Simulation summary

Crystal, Symmetry, Theory, Result, expt.
triclinic TaTi8AlCa10Si10O50, P-1, DFT-r2SCAN, electron mass (at 4° from b) 0.77 m_e; electron mass (at 9° from the normal to the bc plane) 9.7 m_e, -
orthorhombic PtCaO3, Cmcm, DFT-r2SCAN, bulk over shear modulus 2.11; longitudinal sound speed 5.80 km/s; transverse sound speed 3.13 km/s; mean sound speed 3.49 km/s; Debye temperature 461 K; minimum lattice thermal conductivity 1.3 W/(m K), -
rhombohedral MoV3Nb2, R-3m, DFT-r2SCAN, nearest neighbours (V–Mo) 2.53 Å; nearest neighbours (Nb–V) 2.97 Å, -
tetragonal In2Au6Cu, P42/mnm, DFT-r2SCAN, states at the Fermi level per eV per atom of its element (Cu 3d) 0.076; states at the Fermi level per eV per atom of its element (Au 5d) 0.066; states at the Fermi level per eV per atom of its element (In 5s) 0.094; states at the Fermi level per eV per atom of its element (In 5p) 0.34, -
monoclinic NiMgCsCl6, C2, r2SCAN+U+rVV10, volume 28.9 Å³/atom, -
tetragonal NiFe, I41/amd, DFT-r2SCAN, volume 11.3 Å³/atom, NiFe (P4/mmm): volume = 11.49 Å³/atom (diffraction)
monoclinic Pd2CuO5, C2/c, r2SCAN+U, "electrons per atom (filled shells, Cu 3d) 9.2; band centre from the valence band top (filled shells, Cu 3d) -3.56 eV; electrons per atom (filled shells, Pd 4d) 7.9; band centre from the valence band top (filled shells, Pd 4d) -4.06 eV; electrons per atom (filled shells, O 2p) 4.9; band centre from the valence band top (filled shells, O 2p) -3.62 eV", -
rhombohedral Ba3P2S8, R-3m, r2SCAN+rVV10, field gradient Vzz (P) -0.43 ×10²¹ V/m²; field gradient's asymmetry (P) 0.00, -
ScHf2Ru3, P-3m1, DFT-r2SCAN, absorption of a small sphere in water (400 to 700 nm) 12 μm²/μm³; absorption of a small sphere in water (700 to 1350 nm) 6.0 μm²/μm³, -
MgCrV(PO4)2(OH)2, P-1, r2SCAN+U, mean spins with what they induce (Cr) 3 μB; mean spins with what they induce (V) 2 μB, -
tetragonal ordered LaPt2Ge1.5Si0.5, P-4m2, DFT-r2SCAN, "electrons per atom (filled shells, Ge 4s) 1.4; band centre from the Fermi level (filled shells, Ge 4s) -9.28 eV; electrons per atom (filled shells, Ge 4p) 2.8; band centre from the Fermi level (filled shells, Ge 4p) -3.81 eV; electrons per atom (filled shells, Si 3p) 2.7; band centre from the Fermi level (filled shells, Si 3p) -3.78 eV", -
monoclinic FeNiSe4, P21/c, DFT-r2SCAN, electron mass (at 19° from [10−1]) 0.45 m_e; electron mass (at 20° from [101]) 0.57 m_e; electron mass (along b) 0.58 m_e, -